MgCd3 (space group I4/mmm) | PET-OMat-S (machine-learned potential) | volume 22.2 A^3/atom [measured: MgCd3 (P63/mmc): volume 21.22 Å³/atom (diffraction)]